Compound & Space group & System & Method & Average volume per atom [Å³ per atom] & observed \\
\hline
PdSi & Pm-3m & - & rev-vdW-DF2 & 14 & PdSi (Pnma): volume = 14.65 Å³/atom (diffraction) \\
tetragonal In$_4$AlPAs$_4$ & No. 119 & - & r2SCAN meta-GGA & 27 & - \\
tetragonal AgCuCdSiSe$_4$ & No. 82 & - & GGA-PBEsol & 23 & - \\
GaBNP & P3m1 & at 6 GPa & r2SCAN-L & 11 & - \\
monoclinic Cs$_2$ScAlTe$_4$ & No. 5 & - & DFT-LDA & 39 & - \\
rock-salt ScSe & - & (110)-plane biaxial strain: -0.75% & SevenNet-l3i5 (machine-learned potential) & 20 & unstrained ScSe (Fm-3m): volume = 20.09 Å³/atom (diffraction) \\
trigonal RbPtO$_6$Cl & No. 149 & - & r2SCAN+D3(BJ)-ATM & 14 & - \\
orthorhombic TaRh$_2$ & No. 65 & (001)-plane biaxial strain: +0.8% & PET-OMAD-S (machine-learned potential) & 15 & - \\
tetragonal LuCo$_2$Ge$_2$ & No. 139 & [001] axis strained uniaxially by -1.5% & DFT-LDA & 14 & - \\
rhombohedral In$_4$AlP$_4$Sb & No. 160 & - & r2SCAN+rVV10+SOC & 26 & - \\
BeZnHg4TeSe5 & Cm & - & r2SCAN meta-GGA & 27 & - \\
monoclinic ZrSeS$_4$ & No. 10 & - & HSE06+D3(BJ) & 21 & - \\